Computed values

rhombohedral LiMnF3 (R-3, rhombohedral) by WC (remark: not the ground state) -> largest atomic spin magnetic moment 4.462 μ_B
cubic MnLi (Pm-3m, cubic) by PW91 -> largest atomic spin magnetic moment 4.094 μ_B
CoCr2O4 spinel, -0.8% biaxial strain in the (001) plane by DFT (PBEsol) -> largest atomic spin magnetic moment 2.728 μ_B, E_strain 1.053 meV per atom, average in-plane stress (σxx + σyy)/2 (tensile > 0) -1.867 GPa
cubic CuNi2O4 (Fd-3m, cubic), +0.8% biaxial strain in the (001) plane by DFT (PBEsol) -> largest atomic spin magnetic moment 0.247 μ_B, E_strain 0.356 meV per atom
EuCo2Al9 (P6/mmm), at 10 GPa by DFT (PBE) -> largest atomic spin magnetic moment 6.564 μ_B
orthorhombic MnNiF4 (Cmmm, orthorhombic) by PW91+U -> largest atomic spin magnetic moment 4.441 μ_B
SrMgNi4O8 (I-4m2), spins ferromagnetic by DFT (PBEsol) -> largest atomic spin magnetic moment 0.665 μ_B
orthorhombic MnZn2O3 (Immm, orthorhombic) by DFT (r2SCAN) -> largest atomic spin magnetic moment 4.500 μ_B
tetragonal CaMnBi2 (I-4m2, tetragonal), +1.5% uniaxial strain along [100] by DFT (PBEsol) -> largest atomic spin magnetic moment 3.638 μ_B, E_strain 1.074 meV per atom, stress along the uniaxial loading direction (positive for tension) 0.990 GPa; vs lab value: unstrained CaMnBi2 (P4/nmm): ordered moment 3.73 μB (for Mn, 10 K, neutron powder diffraction)
CoCrCl6, two-dimensional (2D) nanosheet, +2% uniaxial strain along a shortest lattice vector by DFT (PBEsol) -> largest atomic spin magnetic moment 2.632 μ_B, E_strain 1.490 meV per atom, in-plane uniaxial stress (+ tensile, − compressive) 0.752 N/m
tetragonal NaBaV2O6 (P4/mmm, tetragonal) by PBE+U -> largest atomic spin magnetic moment 0.710 μ_B
cubic Sr2NiWO6 by hybrid DFT (HSE06) -> largest atomic spin magnetic moment 1.733 μ_B; vs lab value: Sr2NiWO6 (I4/m): ordered moment 1.9 μB (for Ni, give or take 0.2, at 1.5 K, by neutron diffraction, on a powder)
rhombohedral SrB2VO6 (R-3, rhombohedral) by PBE+U -> largest atomic spin magnetic moment 1.030 μ_B
tetragonal Cr6Co16Si7 (I4/mmm, tetragonal) by DFT (PBE) -> largest atomic spin magnetic moment 2.650 μ_B
orthorhombic Ba2SrMn5 (Ama2, orthorhombic) by DFT (PBE) -> largest atomic spin magnetic moment 3.110 μ_B
orthorhombic AsVO4 (Cmcm, orthorhombic) by LDA+U -> largest atomic spin magnetic moment 1.879 μ_B
Ca8MnGe2O14 (Imm2) by PBE+U -> largest atomic spin magnetic moment 2.980 μ_B
Mn2P2S3Se3 (R3), +1% biaxial strain in the (0001) plane, other dimensions held by r2SCAN+rVV10 -> largest atomic spin magnetic moment 4.391 μ_B, E_strain 1.760 meV per atom, average in-plane stress (σxx + σyy)/2 (tensile > 0) 1.296 GPa; vs lab value: unstrained MnPS1.5Se1.5 (alloy, layered rhombohedral, MnPSe3 type, R-3): ordered moment 4.37 μB (for Mn, 15 K, neutron magnetic PDF)
monoclinic Ag6Mn2O7 (P2/c, monoclinic) by DFT (r2SCAN) -> largest atomic spin magnetic moment 3.120 μ_B
trigonal Ge2V2Te5 (P3m1, trigonal) by HSEsol -> largest atomic spin magnetic moment 2.682 μ_B
monoclinic Li2CuF4 (P21/c, monoclinic) by DFT (r2SCAN) -> largest atomic spin magnetic moment 0.746 μ_B
FeI2, sheet, -2.4% biaxial strain in its plane by HSE03 -> largest atomic spin magnetic moment 3.564 μ_B
tetragonal CdCoO2 (P-4m2, tetragonal) by HSEsol (remark: not the ground state) -> largest atomic spin magnetic moment 2.661 μ_B
rhombohedral Ag2Ni3NbO8 (R-3m, rhombohedral) by DFT (r2SCAN) -> largest atomic spin magnetic moment 1.310 μ_B